First-principles data

GaAl3N4 (space group P-4m2), -3.6% biaxial strain in the (110) plane, other dimensions held | HSE06@PBE | computed direct gap Eg,dir 4.606 eV; vs experimental value: Al0.75Ga0.25N (alloy, wurtzite, P63mc): band gap 5.25 eV (film, 300 K, deep-UV photoluminescence)
MoAsF (space group R3m), +1.5% uniaxial strain along [1-100] | LDA | computed direct gap Eg,dir 1.358 eV
orthorhombic Ga2AlAs3 (space group Imm2, #44), +3% uniaxial strain along [010], other dimensions held | B3LYP | computed direct gap Eg,dir 1.717 eV
cubic Na3YBr6 (space group Fm-3m, #225) | PBE | computed direct gap Eg,dir 3.109 eV